First-principles data

Compound; Symmetry; Case; measured; Theory; Volume [Å³/atom]
Ce3Co2Zn2; C2/m; at 9 GPa; -; SOGGA; 16.8
TiPd3; Pmmn; -; TiPd3 (Pm-3m): volume = 13.94 Å³/atom (diffraction); PET-OMat-S (machine-learned potential); 15.2
Pb2SnSiP4; I-4; -; -; GGA-PBEsol; 23.8
TiCu2Al; P63/mmc; -; TiCu2Al (Fm-3m): volume = 13.66 Å³/atom (diffraction); EAM (force field); 15.5
Zn4S2SeTe; P3m1; -; -; MACE-MPA-0 (machine-learned potential); 23.4
ordered Ga0.5Al0.5Se; I4/mcm; -; -; LDA; 21.5
BiAsTe3; R3m; -; -; rVV10; 32.7
CuTl5; P4/mmm; -; -; GGA-PBEsol; 25.0
MoCo3NiSi7; Pmm2; -; -; optPBE-vdW; 13.5
C3H3IO2; Cmce; under an applied pressure of 2 GPa; C3H3IO2 (Cmce) at ambient pressure: volume = 13.97 Å³/atom (213 K, diffraction); HSE06+D3(BJ); 11.7
Ta2MoAl7Co; Cm; -; -; HSE; 15.0
Be2Pb2SSe3; P3m1; -; -; GGA-PBEsol; 24.2